We ran r2SCAN+rVV10 on C₁₀H₈Br₂Cl₂CuN₂ (P2₁/c) and found that its electron effective mass along the b axis is 7.4 m0, its effective mass of electrons in the [101̄] direction is 13 m0 and its CB effective mass m_e* at 23° from the a* direction is 15 m0. We ran r2SCAN+rVV10 on KPt2Te3 (R-3m) and found that its EFG V_zz (K) is -1.17 ×10²¹ V/m², its asymmetry parameter η of the K EFG tensor is 0.00, its unsigned quadrupole coupling constant (QCC) of K is 1.71 MHz, its highest NQR transition frequency for K is 0.856 MHz, its EFG V_zz (Te) is -15.4 ×10²¹ V/m² and its asymmetry parameter η of the Te EFG tensor is 0.17. When Ir₄SnBi₁₂ (Im3̄) is calculated with r2SCAN+rVV10, the mean Bader basin volume V_Bader of Ir is 23.0 Å^3, the mean Bader basin volume V_Bader of Sn is 29.4 Å^3 and the mean Bader basin volume V_Bader of Bi is 28.3 Å^3. When LaCo₅P₃ (Cmcm) is calculated with r2SCAN, the 5d-projected electron count per La site in the occupied bands is 2.4, the occupied La 5d band center relative to the Fermi level is -3.25 eV, the 4f-projected electron count per La site in the occupied bands is 0.2, the occupied La 4f band center relative to the Fermi level is -2.04 eV, the 3d-projected electron count per Co site in the occupied bands is 7.9 and the occupied Co 3d band center relative to the Fermi level is -2.20 eV. We ran r2SCAN on Pt₂AuGa (P4/mmm) and found that its formation energy per atom is -0.39 eV/atom. When LaYRu (P6̄2m) is calculated with r2SCAN, the minimum yttrium–ruthenium bond distance d_min is 2.91 Å and the minimum lanthanum–ruthenium bond distance d_min is 3.19 Å. We ran r2SCAN+rVV10 on FrNaAg₂Po₂ (P3̄m1) and found that its hole effective mass in the ab plane is 0.32 m0 and its hole mass parallel to the c-axis is 2.0 m0. We ran r2SCAN+rVV10 on C₆H₁₁NO₄ (C2) and found that its volume is 8.1 Å³ per atom. In the lab, it shows a volume of 8.92 Å³/atom (292 K, diffraction). We ran r2SCAN on MgZr₂Sn (P4/mmm) and found that its minimum magnesium–tin bond distance d_min is 3.10 Å and its smallest zirconium–zirconium separation d_min is 3.10 Å. When Na₃Cu₃As₂ (R3̄m) is calculated with r2SCAN, the DOS effective mass m_d* of the conduction band is 0.29 m0, the conduction band effective density of states N_c at 300 K is 4e+18 per cm³, the E_CB2 − E_CB1 is 1.10 eV, the m_h* is 0.66 m0, the m*_DOS,h is 1.4 m0 and the N_V (300 K) is 4e+19 per cm³. We ran r2SCAN shifted to the HSE06 gap on Na₅Pr₄Si₄O₁₆F (I4̄) and found that its n_⊥c (λ = 589 nm) is 1.73 and its c-axis refractive index at 589 nm is 1.72. When RaGa₂Te₄ (I422) is calculated with r2SCAN+rVV10, the energy above the hull (EAH) is 6 meV per atom, the E_coh is 3.44 eV/atom, the ρ is 5.73 g/cm3 and the E_form (SOC) is -0.892 eV/atom. When Ta4Nb5Pd (P4/mmm) is calculated with r2SCAN, the unscreened Drude plasma energy is 5.77 eV, the lowest unscreened intraband plasma energy over electric-field directions is 4.56 eV, the lowest volume plasmon energy E_p is 13.62 eV, the LSPR quality factor −ε′/ε″ (λ = 633 nm) is 0.49, the solar absorptance at zero transmittance is 32 % and the daylight transmittance of a 10 nm film is 24 %. When Y2IrCu (Fm-3m) is calculated with r2SCAN, the volume is 20.2 Å³ per atom. When Y3Cu4Si4 (Immm) is calculated with r2SCAN, the volume is 17.3 Å³ per atom. We ran r2SCAN+U on RbCrMo₂O₈ (P3̄m1) and found that its unsigned quadrupole coupling constant (QCC) of Cr is 0.880 MHz, its highest NQR transition frequency for Cr is 0.444 MHz, its EFG V_zz (Mo) is 1.66 ×10²¹ V/m², its asymmetry parameter η of the Mo EFG tensor is 0.03, its unsigned quadrupole coupling constant (QCC) of Mo is 0.882 MHz and its highest NQR transition frequency for Mo is 0.265 MHz. We ran r2SCAN on ScHf₂NbN₄ (P2/m) and found that its EFG V_zz (Sc) is -0.33 ×10²¹ V/m², its asymmetry parameter η of the Sc EFG tensor is 0.90, its unsigned quadrupole coupling constant (QCC) of Sc is 1.77 MHz, its highest NQR transition frequency for Sc is 0.347 MHz, its EFG V_zz (Nb) is -1.49 ×10²¹ V/m² and its asymmetry parameter η of the Nb EFG tensor is 0.84. We ran r2SCAN+U on TlSrMoF₆ (P3̄1c) and found that its average QTAIM charge of Tl is 0.91 e, its average QTAIM charge of Sr is 1.74 e, its average QTAIM charge of Mo is 2.15 e and its average QTAIM charge of F is -0.80 e. When Y2ScP3 (I4/mmm) is calculated with HSE06, the calculated band gap E_g is 0.00 eV. When Sc(O₂)(PO₄) (P2₁/c) is calculated with r2SCAN, the hole mass along the b-axis is 3.7 m0, the m* of holes at 18° from the normal to (100) is 11 m0 and the hole band mass in a direction inclined at 18° to [001] is 13 m0. When Rb2ScF5 (C2/m) is calculated with r2SCAN shifted to the HSE06 gap, the index of refraction at 589 nm for light polarized 48° from the c-axis is 1.46, the refractive index along the b axis at 589 nm is 1.46 and the n (λ = 589 nm, E at 19° to a) is 1.47. When Sc₂MnIn (P4/mmm) is calculated with r2SCAN, the interband ε_2 averaged over 800–2500 nm is 24. We ran r2SCAN+rVV10 shifted to the HSE06 gap on C₂₆H₁₆F₈P₂ (P1̄) and found that its threshold energy for direct absorption of 1 per micrometer is 4.14 eV, its calculated optical absorption onset relative to E_g is 0.09 eV, its threshold energy for direct absorption of 10 per micrometer is 4.32 eV, its direct absorption coefficient at 589 nm is 0.00 per μm and its ideal solar cell efficiency η (thickness L = 0.5 μm, direct absorption) is 0.0 %. When UOs4P12 (Im-3) is calculated with r2SCAN, the mean Bader basin volume V_Bader of U is 19.4 Å^3, the mean Bader basin volume V_Bader of Os is 16.2 Å^3 and the mean Bader basin volume V_Bader of P is 15.0 Å^3.